1. Ta₃SnS₆ (tantalum tin sulfide) (#193), under biaxial strain of -0.8% in the (112̄0) plane: GGA-PBEsol (remark: doubtful) density of states within about 0.4 eV of the Fermi level 0.257 states/eV per atom
2. TiHf₂NbSe₈ (titanium hafnium niobium selenide) (#35): r²SCAN computed band gap 0.00 eV
3. ScB₃N₄ (#44), at 3 GPa: rVV10 lattice constant a 2.650 Å, lattice constant b 9.097 Å, lattice constant c 6.248 Å, density 2.942 g/cm³, mean distance to the nearest neighbour 1.497 Å, mean distance from the Sc site to its 3 nearest neighbours 2.041 Å
4. Sr₂RuNbO₆ (strontium ruthenium niobium oxide) (#87), under biaxial strain of -0.75% in the (001) plane: MACE-MPA-0 (machine-learned potential) energy relative to the unstrained cell 0.952 meV/atom, mean in-plane stress, positive in tension -1.602 GPa
5. In4AlN5 (R-3m): GGA-PBEsol density 7.885 g/cm³, mean distance to the nearest neighbour 2.252 Å, lattice constant a 3.204 Å, lattice constant c 39.53 Å, mean distance from the In site to its 6 nearest neighbours 2.305 Å
6. Fe2PtNi (R-3m): SevenNet-0 (machine-learned potential) lowest optical phonon at the zone centre (negative if imaginary) 54.83 cm⁻¹
7. ordered Mg₀.₅Zn₀.₅Al₂O₄ (#216): GGA-PBE energy of formation -2.76 eV per atom
8. In₂Al₄As₄BiP (#156), at 4.5 GPa: LDA density of states within about 0.4 eV of the Fermi level 0.146 states/eV per atom
9. TiCo₂PdSi₈ (titanium cobalt palladium silicide) (#123): GGA-PBEsol density of states within about 0.4 eV of the Fermi level 0.328 states/eV per atom
10. hexagonal WC (P-6m2), at 12 GPa: PET-MAD-S 1.6 (machine-learned potential) volume 10.2 Å³ per atom [expt.: WC (P-6m2) at ambient pressure: volume 10.38 Å³/atom (diffraction)]
11. ordered Zr₀.₂₅Ti₀.₇₅O₂ (#21), under biaxial strain of -1.5% in the (010) plane: HSE06 computed band gap 3.84 eV
12. ordered VSn₀.₅Si₀.₅O₄ (#44), at the lattice parameters of SnSiGe₂O₈: GGA-PBEsol net moment 0.17 μB per atom
13. ZrSiC₂ (#186), under biaxial strain of -2% in the (0001) plane: GGA-PBEsol lattice constant a 3.219 Å, lattice constant c 11.35 Å, density 4.673 g/cm³, mean distance to the nearest neighbour 1.959 Å, shortest distance from C to its first shell of neighbours 1.900 Å, longest distance from C to its first shell of neighbours 2.097 Å
14. Ti₄CoAl₇ intermetallic (#44), under biaxial strain of -4.5% in the (001) plane: EAM (force field) volume 16.2 Å³ per atom
15. K2Li8NbSbO10 (P1): GGA-PBEsol (remark: doubtful) hole mass (harmonic mean over directions) 2.485 m_e
16. wurtzite HgTe: r2SCAN+D3(BJ) volume 35.0 Å³ per atom [expt.: HgTe (F-43m): volume 34.01 Å³/atom (diffraction)]